formula, symmetry, theory, remark, result, measured
cubic MgS, F-43m, DFT (PBE), -, polycrystalline shear modulus in the Voigt-Reuss-Hill approximation 18.71 GPa; Hill Young's modulus E_H 50.41 GPa; elastic stiffness coefficient c11 68.75 GPa; elastic stiffness coefficient c12 48.11 GPa; elastic stiffness coefficient c44 27.85 GPa, -
trigonal Zr2TiY, P3m1, MACE-MPA-0 (machine-learned potential), -, polycrystalline shear modulus in the Voigt-Reuss-Hill approximation 26.67 GPa; Hill Young's modulus E_H 70.82 GPa; elastic stiffness coefficient c11 104.8 GPa; elastic stiffness coefficient c12 60.53 GPa; elastic stiffness coefficient c13 42.52 GPa; elastic stiffness coefficient c33 116.3 GPa, -
zincblende GaP, -, GFN1-xTB (tight binding), -, polycrystalline shear modulus in the Voigt-Reuss-Hill approximation 39.30 GPa; Hill Young's modulus E_H 99.01 GPa; elastic stiffness coefficient c11 105.3 GPa; elastic stiffness coefficient c12 50.27 GPa; elastic stiffness coefficient c44 49.90 GPa; ν_H 0.260, "shear modulus = 58 GPa (zincblende, isotropic polycrystal average), Young's modulus = 140 GPa, C11 = 143.9 GPa (zinc blende), C12 = 63 GPa (cubic, single crystal, 298 K), C44 = 70.5 GPa (single crystal, 298 K), Poisson's ratio = 0.31 (single crystal)"
Ge3C, P-4m2, PET-OMAD-S (machine-learned potential), -, polycrystalline shear modulus in the Voigt-Reuss-Hill approximation 57.16 GPa; Hill Young's modulus E_H 144.8 GPa; elastic stiffness coefficient c11 169.9 GPa; elastic stiffness coefficient c12 61.33 GPa; elastic stiffness coefficient c13 74.78 GPa; elastic stiffness coefficient c33 170.5 GPa, -
hexagonal BN, P-6m2, GFN1-xTB (tight binding), -, polycrystalline shear modulus in the Voigt-Reuss-Hill approximation 78.63 GPa; Hill Young's modulus E_H 195.1 GPa; elastic stiffness coefficient c11 837.4 GPa; elastic stiffness coefficient c12 238.8 GPa; elastic stiffness coefficient c13 0.90 GPa; elastic stiffness coefficient c33 9.90 GPa, "BN (zincblende, F-43m): shear modulus = 399 GPa (single crystal, Brillouin scattering); BN (α, P63/mmc): Young's modulus = 33.73 GPa (ceramic, 298 K, hot-pressed, perpendicular to pressing direction)"
rhombohedral LuSc2LaO6, R3, MACE-MPA-0+D3(BJ) (machine-learned potential), -, polycrystalline shear modulus in the Voigt-Reuss-Hill approximation 72.20 GPa; Hill Young's modulus E_H 185.5 GPa; elastic stiffness coefficient c11 286.9 GPa; elastic stiffness coefficient c12 134.8 GPa; elastic stiffness coefficient c13 84.01 GPa; elastic stiffness coefficient c33 174.2 GPa, -
rhombohedral ScInO3, R3, DFT (PBE), -, polycrystalline shear modulus in the Voigt-Reuss-Hill approximation 61.85 GPa; Hill Young's modulus E_H 159.4 GPa; elastic stiffness coefficient c11 259.7 GPa; elastic stiffness coefficient c12 107.3 GPa; elastic stiffness coefficient c13 68.29 GPa, -
Ga5AlN6, P3m1, DFT (PBEsol), -, polycrystalline shear modulus in the Voigt-Reuss-Hill approximation 108.8 GPa; Hill Young's modulus E_H 274.3 GPa; elastic stiffness coefficient c11 350.1 GPa; elastic stiffness coefficient c12 129.7 GPa; elastic stiffness coefficient c13 94.73 GPa, -
tetragonal PdPt2Fe9, P4/mmm, EAM (force field), -, polycrystalline shear modulus in the Voigt-Reuss-Hill approximation 33.79 GPa; Hill Young's modulus E_H 94.32 GPa; elastic stiffness coefficient c11 176.7 GPa; elastic stiffness coefficient c12 136.9 GPa; elastic stiffness coefficient c13 148.0 GPa; elastic stiffness coefficient c33 149.4 GPa, -
simple cubic Sb, -, PET-OMAD-S (machine-learned potential), -, polycrystalline shear modulus in the Voigt-Reuss-Hill approximation 30.76 GPa; Hill Young's modulus E_H 79.15 GPa; energy difference ΔE with respect to the R-3m phase 21.63 meV/atom, "Sb (rhombohedral, R-3m): Young's modulus = 78 GPa; Sb (trigonal, R-3m): shear modulus = 20 GPa"
wurtzite SnC, P63mc, DFT (PBEsol), -, polycrystalline shear modulus in the Voigt-Reuss-Hill approximation 90.66 GPa; Hill Young's modulus E_H 222.8 GPa; elastic stiffness coefficient c11 270.8 GPa; elastic stiffness coefficient c12 84.24 GPa; elastic stiffness coefficient c13 54.96 GPa, -
L12 Pt3Mn, Pm-3m, DFT (PBE), doubtful, polycrystalline shear modulus in the Voigt-Reuss-Hill approximation 89.86 GPa; Hill Young's modulus E_H 237.0 GPa; elastic stiffness coefficient c11 304.9 GPa, -
tetragonal Al3PAs2, I-4m2, GFN1-xTB (tight binding), -, polycrystalline shear modulus in the Voigt-Reuss-Hill approximation 31.25 GPa; Hill Young's modulus E_H 81.32 GPa; elastic stiffness coefficient c11 118.0 GPa; elastic stiffness coefficient c12 32.12 GPa; elastic stiffness coefficient c13 54.63 GPa; elastic stiffness coefficient c33 95.26 GPa, -
orthorhombic Ni2CoMn, Pmmm, PET-OMat-S (machine-learned potential), -, polycrystalline shear modulus in the Voigt-Reuss-Hill approximation 70.70 GPa; Hill Young's modulus E_H 184.4 GPa, -
orthorhombic VCuOSe, Pmm2, PET-OMat-S (machine-learned potential), doubtful: it relaxed to a cell whose proportions differ from the given one's by over 8%, polycrystalline shear modulus in the Voigt-Reuss-Hill approximation 23.04 GPa; Hill Young's modulus E_H 63.54 GPa; ν_H 0.379; aggregate compressional wave velocity V_P 4.754 km/s; v_t (polycrystal) 2.098 km/s; Debye temperature from elastic wave velocities 276.3 K, -
anatase HfO2, -, MACE-MPA-0 (machine-learned potential), -, polycrystalline shear modulus in the Voigt-Reuss-Hill approximation 45.58 GPa; Hill Young's modulus E_H 125.2 GPa; energy difference ΔE with respect to the P42/nmc phase -42.03 meV/atom; ν_H 0.373; aggregate compressional wave velocity V_P 5.253 km/s; v_t (polycrystal) 2.361 km/s, "HfO2 (P21/c): shear modulus = 109.2 GPa (powder, sonic resonance at room temperature); HfO2 (monoclinic, P21/c): Young's modulus = 240 GPa (298 K); HfO2 (phase not stated): Poisson's ratio = 0.2"